DFT results

PBE+D3(BJ) predicts that matlockite-type BiOI has a cell parameter a of 4.001 Å, a lattice constant c of 9.119 Å, a crystallographic density D$_x$ of 8.005 g/cm³, a mean nearest-neighbor separation of 2.692 Å, a shortest I nearest-neighbour distance of 3.369 Å and a distance from iodine to the furthest atom in its first coordination sphere of 4.306 Å. In experiments on it, a = 4.018, c = 9.168 Å (tetragonal) and the density is 7.92 g/cm³ (tetragonal, 298 K).

PET-OMAD-S (machine-learned potential) gives Sn2S3Te (space group R-3m) (-2% uniaxial strain along [11-20]) a volume of 25 Å3/atom.

DFT (LDA) predicts that cubic Ag$_2$NiSn (space group #225) has a ΔE$_f$ of 0.2 eV atom⁻¹.

DFT (LDA) predicts that trigonal GaTaO$_4$ (space group #152) has a cell parameter a of 5.432 Å, a lattice constant c of 11.91 Å, a crystallographic density D$_x$ of 5.152 g/cm³ and a mean nearest-neighbor separation of 1.816 Å.

DFT (r2SCAN) gives MnBi2Se4 (space group C2/m) a net spin moment of 0.7 Bohr magnetons per atom.

DFT-PBEsol predicts that monoclinic Fe$_3$Co$_2$Ni$_2$ (space group #8) (ε$_{biax}$ = +1.5% in the (010) plane) has a volume of 11 Å3/atom.

DFT-PBE predicts that monoclinic Tl$_2$Y$_2$S$_3$O (space group #6) (ε$_{biax}$ = -2% in the (001) plane) has a volume of 25 Å3/atom.

GLLB-SC predicts that InOF (space group Fddd) has a calculated band-gap energy of 3.2 eV.

PET-OMAD-S (machine-learned potential) gives orthorhombic HgGa$_2$S$_4$ (space group #40) (ε$_{biax}$ = +1.2% in the (001) plane) an energy difference ΔE with respect to the unstrained lattice of 0.786 meV atom⁻¹ and a mean in-plane stress σ$_∥$ (positive = tensile) of 0.473 GPa.

MACE-MPA-0 (machine-learned potential) gives orthorhombic ordered W$_{0.5}$Mo$_{0.5}$ (space group #65) (ε$_{biax}$ = -1% in the (100) plane) an energy difference ΔE with respect to the unstrained lattice of 6.119 meV atom⁻¹ and a mean in-plane stress σ$_∥$ (positive = tensile) of -6.276 GPa.

DFT-PBE predicts that orthorhombic ordered Mg$_{0.5}$Zn$_{0.5}$O (space group #25) (P-4m2 atomic arrangement) has a calculated band-gap energy of 1.9 eV. When Mg0.5Zn0.5O (alloy) is measured, the band gap is 4.5 eV (film).

DFT (LDA) predicts that tetragonal H$_2$O (space group #102) has a ΔE$_f$ of -1.3 eV atom⁻¹. As measured, H2O (ice I (hexagonal), P63/mmc) has a formation enthalpy of -292.72 kJ/mol (273 K).

DFT-PBEsol predicts that tetragonal Mg$_2$HfZrO$_6$ (space group #123) (remark: without LO-TO splitting) has a top zone-centre optical mode of 867 cm-1.

DFT-PBE predicts that ScIn2AlO6 (space group R3) has a m$_e$* of 0.34 mₑ.

DFT (LDA) predicts that cubic LiMn$_2$Te$_4$ (space group #227) (remark: doubtful: it includes the strain energy of another functional's geometry) has a ΔE$_f$ of -0.1 eV atom⁻¹.

DFT-PBE gives hcp Re (space group P63/mmc) (+0.8% uniaxial strain along [1-100]) (remark: doubtful) a lowest optical phonon frequency at Γ (imaginary shown as negative) of 87.03 cm-1.

DFT-PBEsol gives Ge2BiSbS5 (space group Cm) a crystallographic density D$_x$ of 5.093 g/cm³, a mean nearest-neighbor separation of 2.550 Å, a cell parameter a of 12.24 Å, a lattice parameter b of 5.447 Å, a lattice constant c of 8.617 Å and a lattice parameter β (conventional cell) of 133.7 deg.

RPBE predicts that orthorhombic ordered Hf$_{0.5}$Ti$_{0.5}$Si (space group #65) (remark: doubtful) has a DOS within ~0.2 eV of E$_F$ of 0.464 states/eV per atom.

DFT-PBEsol predicts that brownmillerite Ba$_2$In$_2$O$_5$ (-1.5% [100] uniaxial strain) has a m$_e$* of 0.25 mₑ.

DFT (LDA) gives hexagonal RuMoCN (space group #187) (pressurized to 6 GPa) a DOS within ~0.2 eV of E$_F$ of 0.664 states/eV per atom.

PBE+D3(BJ) predicts that InS (space group C2/m) (+1% biaxial strain in the (010) plane) (remark: without LO-TO splitting) has a top zone-centre optical mode of 284 cm-1. In the lab, unstrained InS (Pnnm) shows a highest zone-centre phonon of 317.6 cm⁻¹ (single crystal, 300 K, Raman scattering).

DFT-PBEsol gives hexagonal ScMn$_6$Ge$_6$ (space group #191) (+3% [1-100] uniaxial strain) a net spin moment of 0.9 Bohr magnetons per atom.

DFT-PBE gives In2GaN3 (space group Cm) (+1.2% uniaxial strain along [001]) a cell parameter a of 12.71 Å, a lattice parameter b of 3.437 Å, a lattice constant c of 8.304 Å, a crystallographic density D$_x$ of 6.472 g/cm³, a mean nearest-neighbor separation of 2.060 Å and a shortest Ga nearest-neighbour distance of 1.970 Å.

PBE0@PBE predicts that tetragonal BaSrZr$_2$O$_6$ (space group #123) (pressurized to 8 GPa) has a calculated band-gap energy of 5.9 eV.